Calculated properties

Ru6WNbSi4 in I4/mmm (ε_[001] = -1%, uniaxial) was studied in HSE06 hybrid DFT, where its N(E) within ~0.4 eV of EF equals 0.346 states/eV per atom.

In9Mo2Nb in Fmmm was studied in TASK, where its N(E) within ~0.4 eV of EF equals 0.229 states/eV per atom, its near-EF spin polarization equals 21.70 % and its highest spin magnetic moment among all atomic sites equals 1.369 μB.

CuZnSr2O4 in Amm2 was studied in PBEsol+D3(BJ), where its N(E) within ~0.4 eV of EF equals 0.444 states/eV per atom, its near-EF spin polarization equals -38.25 % and its highest spin magnetic moment among all atomic sites equals 0.513 μB.

HfTi3Ir4 in Imm2 was studied in r2SCAN meta-GGA, where its N(E) within ~0.4 eV of EF equals 0.643 states/eV per atom, its highest Γ-point phonon frequency of the simulation cell equals 281.9 1/cm and its TiIr–HfIr mixing energy (Cmmm endmembers as reference) equals 25.62 meV atom⁻¹.

MgPd2O3 in C2/m (on the lattice of MgNi2O3) was studied in optPBE-vdW, where its N(E) within ~0.4 eV of EF equals 0.410 states/eV per atom.

Within HSEsol, Mn4Ce4Si3Ge in I4mm is found to have a N(E) within ~0.4 eV of EF of 0.713 states/eV per atom and a CeMnSi–CeMnGe mixing energy (P4/nmm endmembers as reference) of 1.226 meV atom⁻¹.

Ti3W2Si2C7 in R3m was studied in AM05, where its N(E) within ~0.4 eV of EF equals 0.275 states/eV per atom.

PtRu3 in Pm-3m was studied in DFT (PBEsol), where its N(E) within ~0.4 eV of EF equals 1.024 states/eV per atom, its Hill-averaged shear modulus GH equals 210.4 GPa, its Young's modulus E in the Hill approximation equals 522.3 GPa, its highest Γ-point phonon frequency of the simulation cell equals 194.1 1/cm, its mixing energy relative to Pt and Ru in the Fm-3m structure equals -32.39 meV atom⁻¹ and its νH equals 0.241.

Within DFT (PBEsol), antiperovskite InTi3C in Pm-3m is found to have a N(E) within ~0.4 eV of EF of 0.717 states/eV per atom, a Hill-averaged shear modulus GH of 99.91 GPa, a Young's modulus E in the Hill approximation of 247.8 GPa, a stiffness matrix element C11 of 319.9 GPa, a stiffness matrix element C12 of 78.56 GPa and a stiffness matrix element C44 of 88.04 GPa.

AlTi2C in R3m was studied in HSE06 hybrid DFT, where its N(E) within ~0.4 eV of EF equals 0.280 states/eV per atom and its highest Γ-point phonon frequency of the simulation cell equals 703.1 1/cm.

When unstrained Ga4Mn (cubic PtHg4 type, Im-3m) is measured, the ordered moment is 0.8 μB (for Mn, 1.5 K, neutron powder diffraction). Ga4Mn in Im-3m ((111) plane strained biaxially by +2%, remaining dimensions unchanged) was studied in HSE06 hybrid DFT, where its N(E) within ~0.4 eV of EF equals 0.265 states/eV per atom, its highest spin magnetic moment among all atomic sites equals 3.173 μB, its strain-induced change in total energy equals 7.299 meV atom⁻¹ and its average in-plane normal stress (+ tensile, − compressive) equals 3.083 GPa.

Within MS-PBEl, PdNi3La2As4 in C222 is found to have a N(E) within ~0.4 eV of EF of 0.477 states/eV per atom.

La8AgAuAl2 in I4/mmm (+3% shear strain between [100] and [001]) was studied in r2SCAN meta-GGA, where its N(E) within ~0.4 eV of EF equals 0.963 states/eV per atom, its strain-induced change in total energy equals 2.247 meV atom⁻¹ and its shearing stress (τ) equals 0.787 GPa.

Within r2SCAN+D3(BJ), TiB in Pnma is found to have a N(E) within ~0.4 eV of EF of 0.484 states/eV per atom.

Within optB86b-vdW, Cu3CoMg2 in R-3m is found to have a N(E) within ~0.4 eV of EF of 0.866 states/eV per atom.

Ga3Ag3S3Te2Se in P31m (at the lattice parameters of In3Ga3S3Te2Se) was studied in mTASK, where its N(E) within ~0.4 eV of EF equals 0.429 states/eV per atom.

Within GAM, NiV5 in P-1 is found to have a N(E) within ~0.4 eV of EF of 1.167 states/eV per atom.

Cu2VTe3S in Cm was studied in r2SCAN+D3(BJ), where its N(E) within ~0.4 eV of EF equals 0.471 states/eV per atom, its highest Γ-point phonon frequency of the simulation cell equals 462.1 1/cm and its Cu2VS4–Cu2VTe4 mixing energy (P-42m endmembers as reference) equals -14.95 meV atom⁻¹.

Within r2SCAN+rVV10, CrTe2 in Pa-3 is found to have a N(E) within ~0.4 eV of EF of 0.647 states/eV per atom, a near-EF spin polarization of 7.12 % and a highest spin magnetic moment among all atomic sites of 3.369 μB.

Within r2SCAN meta-GGA, AuAsS in Pnma is found to have a N(E) within ~0.4 eV of EF of 0.102 states/eV per atom.

Sn2VTa in Imm2 was studied in WC, where its N(E) within ~0.4 eV of EF equals 0.690 states/eV per atom.

Within DFT (PBEsol), α-Ti in P63/mmc is found to have a N(E) within ~0.4 eV of EF of 1.297 states/eV per atom.

Within r2SCAN meta-GGA, MoNbTa4 in Amm2 is found to have a N(E) within ~0.4 eV of EF of 1.124 states/eV per atom, a highest Γ-point phonon frequency of the simulation cell of 208.7 1/cm and a Nb5Mo–Ta5Mo mixing energy (Cmmm endmembers as reference) of -7.344 meV atom⁻¹.

Within optB88-vdW, MgZn3Zr4Rh4 in I4mm (-2.4% uniaxial strain along [001], other dimensions held) is found to have a N(E) within ~0.4 eV of EF of 0.600 states/eV per atom.

ReMnNb10 in I4/mmm was studied in optB88-vdW, where its N(E) within ~0.4 eV of EF equals 0.988 states/eV per atom.

BaTeSe2 in P4mm was studied in mBEEF, where its N(E) within ~0.4 eV of EF equals 0.197 states/eV per atom.

ZrHf3Sb2 in C2/m was studied in DFT (PBEsol), where its N(E) within ~0.4 eV of EF equals 0.632 states/eV per atom and its Zr2Sb–Hf2Sb mixing energy (I4/mmm endmembers as reference) equals 13.48 meV atom⁻¹.

Ti3GeN2 in P63/mmc was studied in DFT (PBEsol), where its N(E) within ~0.4 eV of EF equals 0.445 states/eV per atom, its Hill-averaged shear modulus GH equals 127.5 GPa, its Young's modulus E in the Hill approximation equals 318.5 GPa, its stiffness matrix element C11 equals 357.4 GPa, its stiffness matrix element C12 equals 116.3 GPa and its stiffness matrix element C13 equals 148.2 GPa.

Within DFT (PBEsol), Ag2PdY3 in P4/mmm is found to have a N(E) within ~0.4 eV of EF of 0.750 states/eV per atom.

Within DFT (PBEsol), AgPS in Pnma (P = 4.5 GPa) is found to have a N(E) within ~0.4 eV of EF of 0.067 states/eV per atom.

LaYC4 in Cmmm was studied in TPSS, where its N(E) within ~0.4 eV of EF equals 0.309 states/eV per atom.

MoSe3 in Imma was studied in rVV10, where its N(E) within ~0.4 eV of EF equals 0.691 states/eV per atom.